When PdSn4 in P3121 is calculated with r²SCAN, the E<sub>form</sub> is -0.1 eV per atom. In experiments on PdSn4 (Ccce), the formation enthalpy is -135 kJ/mol.